When monoclinic Ni2TaPO7 in Cm is calculated with MACE-MPA-0 (machine-learned potential) (remark: not the ground state; without LO-TO splitting), the top zone-centre optical mode is 1038 cm^-1.
We ran HSE06+BSE on Rb3CrO3F3 in R3 and found that its ground-state direct-exciton binding energy is 3.793 eV and its E_X (lowest bright state) is 2.736 eV.
We ran HSE06 on Pb2SnS3 in Immm (+1.5% biaxial strain in the (010) plane) and found that its calculated E_gap is 0.48 eV.
We ran r²SCAN+SOC on tetragonal KGaTe2 in I-42d and found that its average volume per atom is 36.5 A^3/atom.
When tetragonal PtCu2Al in P4/mmm is calculated with LDA, the lowest optical phonon frequency at Γ (imaginary shown as negative) is 126.3 cm^-1.
We ran LDA on rhombohedral Cu2Te2Se in R-3m and found that its average DOS within approximately ±0.2 eV of the Fermi level is 0.503 states/eV per atom.
When trigonal Ta3TiV2C6 in P3m1 is calculated with GGA-PBEsol, the lowest optical phonon frequency at Γ (imaginary shown as negative) is 90.56 cm^-1.
We ran revTPSS on hexagonal PbTe in P63/mmc (-1.2% (11-20) biaxial strain) and found that its average volume per atom is 34.4 A^3/atom. Experimentally, unstrained PbTe (Fm-3m) has a volume of 33.36 Å³/atom (120 K, diffraction).
When orthorhombic MgSn2Bi2 in Cmc21 is calculated with MACE-MPA-0 (machine-learned potential), the heat of formation is -0.01 eV per atom.
We ran r²SCAN on rhombohedral Pb2Zn3STe4 in R3m and found that its calculated E_g (direct) is 0.530 eV.
When tetragonal Sc3Cu2Zn in P4/mmm is calculated with HSE06 (remark: without LO-TO splitting), the top zone-centre optical mode is 236 cm^-1.
When Zn7S3Te4 in Imm2 is calculated with MACE-MPA-0 (machine-learned potential), the average volume per atom is 25.5 A^3/atom.